DFT results

- MgZn3O4 in P3m1, -0.8% uniaxial strain along [1-100]: rigid-ion Morse (force field) V/N 11.7 Å³ per atom
- Ge3Si in P3m1: DFT-LDA V/N 21.2 Å³ per atom
- CsCl-type ruthenium monoaluminide: r2SCAN+rVV10 V/N 13.2 Å³ per atom [expt.: volume = 13.39 Å³/atom (diffraction)]
- CGeSnZr in R3m: rVV10 V/N 22.1 Å³ per atom
- AlInO3 in R32, (0001) plane strained biaxially by -3%: PET-MAD-S 1.6 (machine-learned potential) V/N 10.2 Å³ per atom
- BeCd4Se2Te3 in Cm, under uniaxial strain of -1% in the [001] direction: PET-OMAD-S+D3(BJ) (machine-learned potential) V/N 27.9 Å³ per atom
- PbS5Sn4 in I4/mmm, under uniaxial strain of -1% in the [001] direction: DFT (PBEsol) V/N 23.9 Å³ per atom
- Pt4Si4TiZr3 in Pm, (001) plane strained biaxially by +2%: DFT (PBEsol) V/N 16.1 Å³ per atom
- IrS6Sr2Ti in I4/m, pressurized to 1.5 GPa: DFT (PBE) V/N 20.5 Å³ per atom
- KLaO6Ti2 in I-42m, under uniaxial strain of +1% in the [001] direction: PBEsol+U V/N 12.0 Å³ per atom
- Fe2PdPt in P4/mmm, (100) plane strained biaxially by -2%: MACE-MPA-0 (machine-learned potential) V/N 13.8 Å³ per atom
- H2Na5P in P4/mmm: PBE+D3 V/N 22.0 Å³ per atom
- Ag3AsS3 in R3c, -3.6% biaxial strain in the (0001) plane: DFT (r2SCAN) V/N 21.5 Å³ per atom [expt.: unstrained Ag3AsS3 (R3c): volume = 20.85 Å³/atom (63 K, diffraction)]
- Nb2CP in P63/mmc: DFT (r2SCAN) V/N 13.7 Å³ per atom
- Pb2SSe in R-3m, at 2 GPa: MACE-MPA-0 (machine-learned potential) V/N 27.6 Å³ per atom
- AlAs3In2 in I-4m2: PBE+D3(BJ) V/N 26.7 Å³ per atom
- Hf2S2Se6TiZr in Cm: rev-vdW-DF2 V/N 23.5 Å³ per atom
- AlCu2O4Sc in C2/m: SevenNet-0+D3(BJ) (machine-learned potential) V/N 11.4 Å³ per atom
- indium(III) antimonide-I: DFT-LDA V/N 34.0 Å³ per atom [expt.: volume = 33.98 Å³/atom (diffraction)]
- spinel magnesium thioaluminate: revPBE V/N 19.6 Å³ per atom [expt.: MgAl2S4 (Pnma): volume = 19.10 Å³/atom (diffraction)]
- Co4Mn3 in R-3m, (0001) plane strained biaxially by -3%: DFT-LDA V/N 9.3 Å³ per atom
- GeN8Si5 in I-4, (001) plane strained biaxially by -0.8%: PET-OMat-S+D3(BJ) (machine-learned potential) V/N 9.8 Å³ per atom
- CdHgS4Zn2 in P3m1, (0001) plane strained biaxially by +2.4%: DFT (PBEsol) V/N 22.7 Å³ per atom
- GeSn in P6_3mc: DFT (r2SCAN) V/N 28.8 Å³ per atom
- 1T-PtSe2 in P-3m1, -2.25% biaxial strain in the (0001) plane: PBE+D3(BJ) V/N 19.6 Å³ per atom [expt.: unstrained PtSe2 (P-3m1): volume = 20.18 Å³/atom (diffraction)]
- Sn3Ge in P-4m2: PW91 V/N 33.4 Å³ per atom
- rhombohedral BFO: PBE+U V/N 12.8 Å³ per atom [expt.: volume = 12.36 Å³/atom (296 K, diffraction)]
- HfO9Sr3Ti2 in P4/mmm, pressurized to 8 GPa: SevenNet-0 (machine-learned potential) V/N 12.4 Å³ per atom
- O8Ru3W in R-3, (0001) plane strained biaxially by +1.6%: PET-OMAD-S (machine-learned potential) V/N 9.7 Å³ per atom
- HfSiO4 (hafnium orthosilicate) in P-6m2: DFT (PBEsol) V/N 22.9 Å³ per atom [expt.: HfSiO4 (I41/amd): volume = 10.73 Å³/atom (diffraction)]
- K2S3 (dipotassium trisulfide) in Cmc2_1, (001) plane strained biaxially by -1.5%: DFT (PBEsol) V/N 25.7 Å³ per atom [expt.: unstrained K2S3 (Cmc21): volume = 27.08 Å³/atom (diffraction)]
- GaIn3Se4 in I-42m: PET-MAD-S 1.6 (machine-learned potential) V/N 27.3 Å³ per atom